CsHgCoH6 [P312] (at 3 GPa) was studied in PBEsol+DMFT, where its largest lasting moment of a d shell in the paramagnet equals 0.034 μB and its largest instantaneous moment of a d shell equals 1.192 μB. Within PBEsol+DMFT, NiRuMo2Si2 [P-4m2, tetragonal] is found to have a largest lasting moment of a d shell in the paramagnet of 0.290 μB, a largest instantaneous moment of a d shell of 1.804 μB and a mass enhancement of the quasiparticles of 1.203. Al3MnNiPtZr3 [P-6, hexagonal] was studied in DFT (PBEsol), where its bulk modulus equals 153 GPa. SiSSe [P21/c] (+2% uniaxial strain along [001], other dimensions held) was studied in HSE06+D3, where its theoretical band gap equals 3.86 eV. Within LAK, O1-NiO2 (+1.5% uniaxial strain along [0001]) (remark: doubtful) is found to have a hole mass (harmonic mean over directions) of 3.718 m_e. Ti5W4Al [P4/mmm] was studied in HSE06 hybrid DFT, where its energy of formation equals 0.01 eV per atom. Within BEEF-vdW, SnGaKS4 [I-4, tetragonal] is found to have a theoretical smallest direct gap of 2.398 eV. Measurements on SnGaKS4 (cubic, Pa-3) find a band gap of 2.1 eV. Pb4SnSe5 [R-3m, rhombohedral] was studied in HSE06 hybrid DFT, where its energy of formation equals -0.57 eV per atom. 4H-SnS2 [P63mc] (+2% uniaxial strain along [11-20], other dimensions held) was studied in DD-r2SCANH, where its theoretical smallest direct gap equals 2.781 eV and its median energy of the optical transitions equals 6.852 eV. Measurements on unstrained SnS2 (CdI2 type (C6), P-3m1) find a smallest direct gap of 2.88 eV (direct transition, optical absorption). NbO3 [P21/m, monoclinic] was studied in r2SCAN+D3(BJ), where its volume equals 10.1 Å³ per atom. FeCo2Ni2Pt [Cm] was studied in r2SCAN meta-GGA, where its density of states within about 0.4 eV of the Fermi level equals 0.783 states/eV per atom, its spin polarisation near the Fermi level equals -62.87 % and its largest spin moment on one atom equals 3.126 μB. Within r2SCAN meta-GGA, Pd6ScSb [P4/mmm, tetragonal] is found to have a lattice constant a of 5.632 Å, a lattice constant c of 4.027 Å, a density of 10.47 g/cm³, a mean distance to the nearest neighbour of 2.798 Å, a shortest distance from Sb to its first shell of neighbours of 2.816 Å and a longest distance from Sb to its first shell of neighbours of 2.849 Å. L12 TiCo3 [Pm-3m] was studied in DFT (PBEsol), where its lattice constant a equals 3.553 Å, its density equals 8.315 g/cm³, its mean distance to the nearest neighbour equals 2.513 Å, its shortest distance from Ti to its first shell of neighbours equals 2.513 Å and its longest distance from Ti to its first shell of neighbours equals 2.513 Å. Experimentally, it has a = 3.571 Å (diffraction). AsNO [I212121, orthorhombic] was studied in DFT-LDA, where its mean electron mass equals 0.47 electron masses. BiAu2Cs4P [Amm2, orthorhombic] was studied in DD-RSH-CAM, where its theoretical band gap equals 1.66 eV. Within r2SCAN+SOC, In4K4As3P [P1, triclinic] is found to have a mean electron mass of 0.21 electron masses. AuNCO [R-3, rhombohedral] was studied in HSE06+D3(BJ), where its theoretical band gap equals 2.96 eV. Within DFT (PBEsol), Ni7Mo [Fm-3m, cubic] is found to have an energy of formation of 0.03 eV per atom. SnNb7 [I4/mmm, tetragonal] was studied in MACE-MPA-0 (machine-learned potential), where its lowest optical phonon at the zone centre (negative if imaginary) equals 104.7 cm⁻¹. Within r2SCAN meta-GGA, Pt3Co2 [R-3m, rhombohedral] is found to have a density of states within about 0.2 eV of the Fermi level of 0.993 states/eV per atom, a spin polarisation near the Fermi level of -41.62 % and a largest spin moment on one atom of 2.069 μB. Ba2CaWO6 [Fm-3m] was studied in DFT (PBEsol), where its Poisson's ratio (Hill average) equals 0.271, its longitudinal speed of sound in a polycrystal equals 5.638 km/s, its transverse speed of sound in a polycrystal equals 3.158 km/s and its elastic Debye temperature equals 427.8 K. Co3PtNb2 [R-3m, rhombohedral] was studied in DFT (PBEsol) (remark: doubtful: the average over energy may be far from the value at the Fermi level itself, and can even change the other way), where its density of states within about 0.2 eV of the Fermi level equals 1.489 states/eV per atom. C10H18Br2N4S2Sn [P-1] (-1.2% uniaxial strain along [010]) was studied in HSE06+D3(BJ) (remark: doubtful: the cell's symmetry or starting geometry may have kept it from a lower structure), where its theoretical smallest direct gap equals 4.539 eV. Co2ScO6 [P-31m] was studied in r2SCAN-L, where its density of states within about 0.2 eV of the Fermi level equals 0.533 states/eV per atom, its spin polarisation near the Fermi level equals -99.31 % and its largest spin moment on one atom equals 0.750 μB.